Computed values

## Mg2SnGeO6 [R3]
PBE+D3(BJ) results
calculated band gap: 2.1 eV

## SrLaGaO4 [I4mm], -1% uniaxial strain along [110]
DFT-PBEsol results
average strain perpendicular to the loading direction: 0.278 %

## hexagonal BN [P-6m2, No. 187], at p = 4 GPa
GFN1-xTB (tight binding) results
average volume per atom: 8 Å3/atom
measured: BN (F-43m) at ambient pressure: volume 5.91 Å³/atom (diffraction)

## monoclinic MoReS$_2$Te$_2$ [Pm, No. 6], at p = 4 GPa
PBE+D3(BJ) results
average volume per atom: 19 Å3/atom

## monoclinic Nb$_2$S$_5$ [C2/m, No. 12]
DFT-PBE results
bulk modulus B: 27 GPa

## Zr4AlN3 [P63/mmc]
DFT-PBEsol results
DOS within ~0.4 eV of E$_F$: 0.260 states/eV per atom

## cubic LuAg$_2$In [Fm-3m, No. 225]
DFT-PBEsol results
average volume per atom: 20 Å3/atom

## In2Si2O7 [C2/m], +2% biaxial strain in the (001) plane, other dimensions held
HSE06@PBE results
calculated band gap: 4.3 eV

## zb-MnAs
DFT-PBEsol results
enthalpy of formation: 0.3 eV/atom
measured: MnAs (NiAs type, P63/mmc): formation enthalpy -57.7 kJ/mol (298 K)

## cubic KAlO$_2$ [Fd-3m, No. 227]
DFT (LDA) results
Voigt–Reuss–Hill shear modulus: 34.39 GPa
Young's modulus E in the Hill approximation: 92.65 GPa
stiffness matrix element C11: 113.1 GPa
stiffness matrix element C12: 95.12 GPa
stiffness matrix element C44: 76.71 GPa

## Sr2ZrTiO6 [Amm2]
PET-OMAD-S+D3(BJ) (machine-learned potential) results
average volume per atom: 13 Å3/atom

## Mg2SiO4 [I4/mmm]
SevenNet-l3i5 (machine-learned potential) results
average volume per atom: 9 Å3/atom
measured: Mg2SiO4 (Pnma): volume 10.37 Å³/atom (295 K, diffraction)